Calculated properties

compound; space group; case; theory; volume [Å3/atom]; experiment
Sc3InS3Se3; R3m; -; PET-OMAD-S+D3(BJ) (machine-learned potential); 21.2; -
GeBi2Te4; R-3m; +2% biaxial strain in the (0001) plane; LDA; 31.6; unstrained GeBi2Te4 (R-3m): volume 29.61 Å³/atom (diffraction)
Ca₃HgO₄; #123; -; GGA-PBEsol; 13.7; -
RbTlBi2O4; C2; -; GGA-PBE; 23.6; -
YTaPt₂; #38; -; GGA-PBEsol; 18.7; -
ordered NaTa₀.₅Nb₀.₅Se₃; #146; -; SevenNet-0 (machine-learned potential); 25.8; -
HgZnS2; P63mc; -; PBE+D3(BJ); 22.7; -
C₃Hf₃N₈; #44; -; r²SCAN; 10.2; -
NiAl; Amm2; started as Pm; GGA-PBE; 12.5; NiAl (Pm-3m): volume 11.96 Å³/atom (diffraction)
Cd3ZnS2Se2; Pm; +0.75% uniaxial strain along [010]; GGA-PBE; 26.4; -
SmPtGa₃; #119; -; r²SCAN; 19.2; -
AlB₃N₄; #25; 4 GPa; PBE+D3(BJ); 9.4; -
niobium pentoxide (Nb₂O₅); #139; -; GGA-PBEsol; 18.6; Nb2O5 (C2/c): volume 11.91 Å³/atom (diffraction)
ordered Hf₀.₅Ti₀.₅O₂; #119; 5 GPa; GGA-PBEsol; 12.2; -
HfZr2TiO8; C222; -1% uniaxial strain along [100]; GGA-PBEsol; 13.4; -
ordered In₀.₂₅Ga₀.₇₅N; #156; under uniaxial strain of -2% in the [0001] direction; GGA-PBEsol; 12.2; -
AgMo₃; #123; -; GGA-PBEsol; 15.7; -
vanadium nitride (VN); #225; -; r²SCAN; 8.7; volume 8.82 Å³/atom (293 K, diffraction)
Ta₃CN₂; #38; biaxial ε_∥ = +1%, (010) plane; PET-OMAD-S (machine-learned potential); 11.6; -
strontium hexaboride (SrB₆); #221; -; PET-OMAD-S (machine-learned potential); 10.4; -
clinoenstatite (MgSiO3); P21/c; -; rigid-ion Morse (force field); 10.7; volume 10.61 Å³/atom (diffraction)
Al2PAs; P3m1; at 1 GPa; LDA; 21.0; -
Ni2SiO4; Fd-3m; spins alternating (001) planes; GGA-PBEsol; 9.2; Ni2SiO4 (Fd-3m): volume 9.30 Å³/atom (296 K, diffraction)
HfTi2W3N6; P3m1; +2% biaxial strain in the (0001) plane; r²SCAN; 10.5; -